We ran HSE06 on the (2 0 -1) surface plane of monoclinic Ba2Mn2As2O (C2/m, #12) (outermost layer As, subsurface Mn, from the bulk band edges) and found that its electron affinity χ is 3.09 eV.

When the (0001) surface of DyAl3 (R-3m) (ending in Dy over 3 Al) is calculated with r2SCAN, the vacuum work function is 4.01 eV.

We ran r2SCAN on the (0001) surface of Ba2Cu2IrO6 (R-3m) (ending in Ba over CuO3) and found that its mean in-plane tensile surface stress is 1.3 N/m.

We ran DD-RSH-CAM on interstitial Li in α-PtO2 (P63mc, #186) (remark: further charges may be stable) and found that its (+/0) charge transition level above the VBM is 2.84 eV and its (+/0) charge transition level below the CBM is 0.74 eV.

We ran r²SCAN+rVV10 with HSE06 band edges on S on the Cl site in triclinic C21H14BrClN2 (P-1, #2) (remark: Its formation energy is below zero at every Fermi level, so either the crystal takes up this defect in bulk, or a competing phase that would limit it isn't listed) and found that its E_ZPL (hole capture, initial charge -1) is 2.19 eV, its lattice relaxation energy for hole capture by the -1 charge state is 0.13 eV, its ⟨ħω⟩ (h⁺ capture, initial q = -1) is 81 meV, its classical energy barrier for hole capture by multiphonon emission at charge -1 is 7.91 eV, its emission maximum assuming radiative hole capture by a center of charge -1 is 2.06 eV and its PL band width W(300 K) for hole capture by the -1 state is 0.26 eV.

We ran HSE06 on an O vacancy in t-ZrO2 (remark: further charges may be stable) and found that its (2+/0) charge transition level above the VBM is 4.53 eV and its (2+/0) charge transition level below the CBM is 1.18 eV.

We ran r2SCAN on the (0001) surface of NaVS2 (R3m) (ending in half a plane of Na over S) and found that its vacuum work function is 1.39 eV.

When a neutral Al vacancy in mullite-type Bi2Al4O9 (4e (0, 0, 0.26), Al-rich environment) is calculated with r2SCAN, the formation energy E_f is 12.76 eV.

When F on N's site next to Mn on Ga's site in wurtzite GaN (P63mc) is calculated with HSE06, the metastable (0/−) charge transition level above the VBM is 2.91 eV and the metastable (0/−) charge transition level below the CBM is 0.29 eV.

We ran r²SCAN+rVV10 on the (10-10) surface plane of trigonal Mn3Cr2Te8 (P-3m1, #164) (outermost layer half a layer of Te, subsurface 2 Te and MnCr2 and, on the other side, outermost layer half a layer of Te, subsurface 2 Mn) and found that its surface energy averaged over both terminations is 0.64 J/m2 and its average of the principal surface stresses (mean of both faces, tension positive) is 0.4 N/m.

When the (2 1 1) surface plane of tetragonal BaNi2P4 (outermost layer NiP, subsurface BaP2) is calculated with r2SCAN, the out-of-plane displacement of outer nickel atoms (positive away from the slab centre) is -0.35 Å and the out-of-plane displacement of outer phosphorus atoms (positive away from the slab centre) is -0.17 Å.

We ran r2SCAN on Cu2MgMn3O8 (P4332) and found that its total magnetic moment per atom is 0.64 μB per atom. Measurements on CuMg0.5Mn1.5O4 (alloy, spinel, Fd-3m) find a saturation moment per atom of 0.489 μB (4.2 K, treated at 900 C in O2, cooled very slowly).

We ran RPA+ on r²SCAN's orbitals on Fe_i migration in wurtzite AlN (charge state +2) (remark: At the highest saddle the closed shell isn't the lowest electronic state; If the spin changes on the way, to 4 unpaired electrons, the barrier in r2SCAN could be as low as 1.30 eV; In HSE06 the form with 4 unpaired electrons is 0.10 eV lower, and its own barrier is 1.11 eV; If the spin changes on the way, to 2 unpaired electrons, the barrier in r2SCAN in the smaller cell could be as low as 1.97 eV; this method missed its lab check) and found that its diffusion barrier in the (0 0 1) plane is 3.29 eV.

We ran r²SCAN+U on the (100) surface of MgV3O7 (Pnma) (ending in Mg over 2 O, O and 2 V, from the bulk band edges) and found that its ionization energy is 4.50 eV.

When an Al vacancy in tetragonal CuAlSnSe4 (I-4, #82) (at the chemical potential limit most favorable to the defect) is calculated with r²SCAN+rVV10 with HSE06 band edges (remark: further charges may be stable), the defect formation energy with E_F halfway between the VBM and CBM is 2.29 eV.

We ran r²SCAN+rVV10 with HSE06 band edges on interstitial H in rhombohedral GeSb2Te4 (R3m, #160) (at the chemical potential limit most favorable to the defect) (remark: further charges may be stable) and found that its defect formation energy with E_F halfway between the VBM and CBM is 1.57 eV.

We ran r²SCAN+rVV10 on the (0 1 1) surface plane of monoclinic C6H12N2O6P2Zn2 (P21/c, #14) (outermost layer half a layer of C, subsurface ONH3, from the bulk band edges) and found that its electron affinity χ is -0.12 eV.

When Si on the Sn site in hexagonal SrSnSi3O9 (P-6c2, #188) is calculated with r²SCAN with HSE06 band edges, the photoluminescence linewidth at 300 K for recombination of a conduction-band electron with the defect in charge state +1 is 0.85 eV.

We ran r2SCAN on HfTiO4 (P2/c) and found that its E_form is -3.55 eV per atom. Measurements on HfTiO4 (orthorhombic alpha-PbO2 type, disordered, Pbcn) find a formation enthalpy of -2034 kJ/mol, or -3.513 eV/atom (powder, 298 K, oxide-melt solution calorimetry with tabulated oxide enthalpies).

We ran HSE06 on the (0001) surface plane of trigonal NiSnTeO6 (P-31c, #163) (outermost layer half a layer of Sn, subsurface 3 O, from the bulk band edges) and found that its electron affinity χ is 5.65 eV.

When the (1 0 1) surface plane of tetragonal Ca4BiSbO (I4mm, #107) (outermost layer CaO, subsurface Ca, from the bulk band edges) is calculated with r²SCAN+rVV10, the ionization energy is 2.47 eV.

We ran r²SCAN+rVV10 on the (1 0 0) surface plane of cubic Al4SbAs3 (P-43m, #215) (outermost layer half a layer of Al, subsurface SbAs, from the bulk band edges) and found that its electron affinity χ is 4.25 eV.

We ran r²SCAN+U+rVV10 on the (1 1 0) surface plane of monoclinic Fe(BF4)2 (C2/m, #12) (outermost layer F, subsurface F and B, from the bulk band edges) and found that its ionization energy is 7.94 eV.

We ran r2SCAN on the (0 0 1) surface plane of tetragonal Sr2InGa7 (P-4m2, #115) (outermost layer half a layer of Sr, subsurface Ga and InGa) and found that its vacuum work function is 2.96 eV.